CdHg2SSe2 (space group Cmc21) by PBEsol => shear modulus (Hill average) 14.58 GPa, Young's modulus (Hill average) 40.14 GPa, Poisson's ratio (Hill average) 0.376, longitudinal speed of sound in a polycrystal 3.226 km/s, transverse speed of sound in a polycrystal 1.437 km/s, elastic Debye temperature 159.8 K
Si5Ge3SnC (space group Cm) by PET-OMAD-S (machine-learned potential) => shear modulus (Hill average) 47.26 GPa, Young's modulus (Hill average) 119.7 GPa, highest zone-centre vibration of the computed cell 702.2 cm⁻¹, energy of mixing from Si5Ge3Sn2 and Si5Ge3C2 in the Cm structure 82.61 meV/atom, Poisson's ratio (Hill average) 0.266, Vickers hardness (empirical estimate) 7.136 GPa
BaAgCrTe3 (space group P21/m) by PBEsol => shear modulus (Hill average) 20.72 GPa, Young's modulus (Hill average) 53.19 GPa, largest spin moment on one atom 3.093 μB, Poisson's ratio (Hill average) 0.284, longitudinal speed of sound in a polycrystal 3.164 km/s, transverse speed of sound in a polycrystal 1.739 km/s
LaAgZn2 (space group Pnma) by PET-OMAD-S (machine-learned potential) => shear modulus (Hill average) 30.43 GPa, Young's modulus (Hill average) 79.78 GPa, Poisson's ratio (Hill average) 0.311, longitudinal speed of sound in a polycrystal 3.765 km/s, transverse speed of sound in a polycrystal 1.973 km/s, elastic Debye temperature 241.9 K
TiMnRuSn (space group F-43m) by MACE-MPA-0 (machine-learned potential) => shear modulus (Hill average) 86.75 GPa, Young's modulus (Hill average) 221.7 GPa, elastic constant C11 257.7 GPa, elastic constant C12 121.0 GPa, elastic constant C44 101.7 GPa, Poisson's ratio (Hill average) 0.278
CoNi2CuPt (space group C2) by PET-OMat-S (machine-learned potential) => shear modulus (Hill average) 77.95 GPa, Young's modulus (Hill average) 205.8 GPa, highest zone-centre vibration of the computed cell 268.0 cm⁻¹, energy of mixing from CoNi2Cu2 and CoNi2Pt2 in the Imm2 structure -18.05 meV/atom, Poisson's ratio (Hill average) 0.320, longitudinal speed of sound in a polycrystal 4.958 km/s
Hf2PtGe2 (space group C2/m) by SevenNet-0 (machine-learned potential) => shear modulus (Hill average) 24.91 GPa, Young's modulus (Hill average) 70.60 GPa, Poisson's ratio (Hill average) 0.417, longitudinal speed of sound in a polycrystal 3.697 km/s, transverse speed of sound in a polycrystal 1.394 km/s, elastic Debye temperature 179.5 K
Hf4Ni7PdSn4 (space group P-43m) by PET-OMat-S (machine-learned potential) => shear modulus (Hill average) 45.40 GPa, Young's modulus (Hill average) 123.7 GPa, highest zone-centre vibration of the computed cell 194.3 cm⁻¹, energy of mixing from HfPd2Sn and HfNi2Sn in the Fm-3m structure 11.36 meV/atom, Poisson's ratio (Hill average) 0.362, longitudinal speed of sound in a polycrystal 4.319 km/s
Be2Si2PAs3 (space group C2) by SevenNet-l3i5 (machine-learned potential) => shear modulus (Hill average) 45.18 GPa, Young's modulus (Hill average) 115.9 GPa, Poisson's ratio (Hill average) 0.283
tetragonal KN3 (space group I4/mcm) by r2SCAN => shear modulus (Hill average) 14.34 GPa, Young's modulus (Hill average) 36.12 GPa, elastic constant C11 51.48 GPa, elastic constant C12 19.22 GPa, elastic constant C13 13.52 GPa, elastic constant C33 35.23 GPa [experiment: C13 11.7 GPa (ultrasonic), C33 32.3 GPa (ultrasonic)]
AuCu4MgZn3 (space group Fmm2) by SevenNet-l3i5 (machine-learned potential) => shear modulus (Hill average) 20.29 GPa, Young's modulus (Hill average) 57.16 GPa, highest zone-centre vibration of the computed cell 281.7 cm⁻¹, energy of mixing from AuCu4Zn4 and AuCu4Mg4 in the I4/mmm structure -19.99 meV/atom, Poisson's ratio (Hill average) 0.409, longitudinal speed of sound in a polycrystal 3.859 km/s
Co3Ni5Cu2 (space group P3m1) by EAM (force field) => shear modulus (Hill average) 67.62 GPa, Young's modulus (Hill average) 177.3 GPa, elastic constant C11 273.9 GPa, elastic constant C12 134.1 GPa, elastic constant C13 81.63 GPa, elastic constant C33 270.3 GPa